Calculated properties

Crystal, Space group, Case, Functional, Remark, Result, experiment
V2ZrSSe5, "P3m1, no. 156", -, HSEsol, -, largest spin moment on one atom 1.394 μB, -
cubic barium yttrium tantalate, -, -, PBEsol, -, density 7.098 g/cm³; mean distance to the nearest neighbour 2.215 Å; lattice constant a 8.431 Å; mean distance from the Y site to its 6 nearest neighbours 2.221 Å, a = 8.42 Å (laboratory powder X-ray diffraction)
Pb2Zn2S3Se, P3m1, -, BLYP, -, calculated band gap 1.02 eV, -
Sn9Si7, "Cmm2, no. 35", -, MACE-MPA-0 (machine-learned potential), -, volume 28.2 Å³ per atom, -
HfGeSi2S8, "P3m1, no. 156", -, MACE-MPA-0 (machine-learned potential), -, lowest optical phonon at the zone centre (negative if imaginary) -120.4 cm⁻¹, -
willemite-II trisilicon tetranitride, -, "+1.5% [111] uniaxial strain, lateral dimensions fixed", GFN1-xTB (tight binding), doubtful, hole mass (harmonic mean over directions) 2.412 m_e, -
Cd4TiCaSb4, "P2/m, no. 10", "ε_[010] = +2.4%, uniaxial", PBEsol, -, net magnetic moment 0.17 μB per atom, -
TiZrSr2O6, "I4/m, no. 87", "ε_[001] = +1%, uniaxial", r2SCAN, -, mean transverse strain -0.287 %, -
Pt3TaS2Se6, "Pm, no. 6", biaxially strained by +1% in the (010) plane, PBE+D3(BJ), -, volume 20.6 Å³ per atom, -
B1 zirconium(IV) carbide, -, -, PBEsol, -, density of states within about 0.2 eV of the Fermi level 0.153 states/eV per atom; mean Fermi velocity 5.636 10⁵ m/s; shear modulus (Hill average) 173.5 GPa; Young's modulus (Hill average) 418.5 GPa; elastic constant C11 505.1 GPa; elastic constant C12 103.8 GPa, "shear modulus = 165 GPa (NaCl type), Young's modulus = 407 GPa (single crystal), C11 = 472 GPa (cubic, single crystal, 298 K), C12 = 100 GPa (rock salt (B1))"
NiCo3Si8, "Cmmm, no. 65", pressurized to 5 GPa, PBEsol, -, longest distance from Ni to its first shell of neighbours 2.312 Å; change in volume -2.466 %, -
Pb2SO5, C2/m, -, r²SCAN+rVV10, -, hole mass (harmonic mean over directions) 1.777 m_e, -